Calculated properties

HSE06@PBE predicts that a two-dimensional crystal of ZrSe2 has a calculated Eg (direct) of 2.072 eV.

GGA-PBE gives a two-dimensional crystal of HfSe2 a mean NN distance of 2.689 Å, a geometric thickness (center to center of the outermost atoms) of 3.152 Å, an a of 3.773 Å and an average nearest-neighbor distance at the 6-coordinate Hf site of 2.689 Å.

GFN1-xTB (tight binding) gives PtS2 [P-3m1] (+2% biaxial strain in the (0001) plane) (remark: without LO-TO splitting) a highest phonon wavenumber at q = 0 (without LO–TO splitting) of 272 cm-1. When PtS2 (P-3m1) is measured, the highest zone-centre phonon is 343 cm⁻¹ (film, Raman).

GGA-PBEsol gives MnCoP [Pnma] a density of states within about 0.4 eV of the Fermi energy of 0.585 states/eV per atom, a spin polarisation of the electronic states near the Fermi level of -12.74 % and a largest single-site spin moment (m_max) of 2.318 Bohr magnetons.

GGA-PBEsol gives ScLuO3 [R3m] a formation energy from the elements of -3.67 eV atom⁻¹.

GGA-PBE gives Nb2TaP3 [Amm2] a density of states within about 0.2 eV of the Fermi energy of 0.207 states/eV per atom.

GGA-PBE gives VTaO5 [I4mm] a formation energy from the elements of -2.42 eV atom⁻¹.

GGA-PBEsol predicts that Sc3BBi [Pm-3m] has a volumetric mass density of 5.932 g/cm³, a mean NN distance of 2.507 Å, an a of 4.630 Å and an average nearest-neighbor distance at the 12-coordinate Bi site of 3.274 Å.

HSE06@PBE gives ordered RbCl0.5I0.5 [R-3m] a calculated Eg (direct) of 4.952 eV.

HSE06@PBE predicts that CsCl-type CsBr has a calculated Eg (direct) of 5.527 eV. Experimentally, CsBr (Pm-3m) has a band gap of 7.3 eV (CsCl type, mostly low-temperature values).

HSE06@PBE predicts that ordered Mg0.75Hg0.25S [P3m1] has a calculated Eg (direct) of 2.275 eV.

PBE+D3(BJ) predicts that 1T-HfS2 has a lowest zone-center optical phonon frequency (negative if imaginary) of 150.7 cm-1, a mean electronic dielectric constant ε∞ of 9.042 and a polarization-averaged long-wavelength refractive index of 3.007. As measured, it has an electronic permittivity of 6.2 (in the basal plane) and a refractive index of 2.49.

GGA-PBEsol gives dolomite MgCaC2O6 [R-3] (-3.6% biaxial strain in the (0001) plane) a lowest zone-center optical phonon frequency (negative if imaginary) of 112.8 cm-1, a mean electronic dielectric constant ε∞ of 2.820, a polarization-averaged long-wavelength refractive index of 1.679 and a linear birefringence (e-ray index minus o-ray index) of -0.167. Experimentally, unstrained MgCaC2O6 (dolomite, R-3) has a refractive index of 1.61 (powder, mean index) and a size of the birefringence of 0.179 (at 589 nm).

r²SCAN predicts that PbRu2SrO6 [P4/mmm] (at 2 GPa) has an a of 3.934 Å, a c-axis length of 7.824 Å, a volumetric mass density of 8.130 g/cm³, a mean NN distance of 2.122 Å and an average nearest-neighbor distance at the 6-coordinate Ru site of 1.963 Å.

GLLB-SC gives Cd6S4TeSe [R3] a mh* (harmonic average over directions) of 0.376 mₑ.

GGA-PBEsol gives AgNaO2 [C2/m] (+1.5% shear strain between [010] and [100]) an energy relative to the unstrained structure of 0.150 meV/atom and a shearing stress (τ) of 0.245 GPa.

PET-OMat-S (machine-learned potential) predicts that Ta4CN [P312] has a formation energy from the elements of -0.80 eV atom⁻¹.

PET-OMAD-S (machine-learned potential) gives ordered Ga0.25Al0.75Sb [Pmm2] a V/N of 27.8 Å³ per atom.

PET-MAD-S 1.6 (machine-learned potential) predicts that ordered NbAs0.125P0.875 [C2] has a lowest zone-center optical phonon frequency (negative if imaginary) of 111.6 cm-1.

PET-OMat-S+D3(BJ) (machine-learned potential) gives HfZrS4 [P-4m2] a V/N of 20.2 Å³ per atom.

GGA-PBEsol gives V4SrCs2O12 [P4/mmm] (+1.5% uniaxial strain along [001]) a V/N of 18.5 Å³ per atom. In the lab, unstrained V4SrCs2O12 (P4/mmm) shows a volume of 18.41 Å³/atom (diffraction).

DFT-LDA gives a two-dimensional crystal of GeSb2Te4 an electron affinity (EA) of 4.30 eV.

DFT-LDA predicts that Ga2ScYN4 [Cm] has a conduction-band effective mass of 0.39 mₑ.

HSE gives GeTiO4 [Cmmm] a calculated band gap of 2.86 eV.